Simulation summary

[HSEsol] CdSc2S4 (space group Fd-3m): volume = 21.7 Å^3/atom
[rVV10] CuAu-I-type MnPt: ΔHf = -0.41 eV per atom
[B3LYP] hexagonal BaV6O11 (space group P6_3/mmc, no. 194): computed VBM–CBM gap = 1.95 eV
[PBEsol] Ba3InS4Cl (space group I4/mcm): volume = 27.1 Å^3/atom [experiment: volume = 27.93 Å³/atom (296 K, diffraction)]
[r2SCAN] tetragonal BaMn2P2 (space group I4/mmm, no. 139): volume = 21.3 Å^3/atom [experiment: volume = 21.29 Å³/atom (diffraction)]
[BLYP] Mg10Si3O14(OH)4 (space group Pnn2): computed direct gap Eg^dir = 5.00 eV
[revPBE+D3] MnNb2O6 (space group Pbcn) (remark: D3 may have made this false): volume = 11.7 Å^3/atom [experiment: volume = 11.73 Å³/atom (diffraction)]
[vdW-DF3-opt2] cubic Pd2ZrGa (space group Fm-3m, no. 225): volume = 16.5 Å^3/atom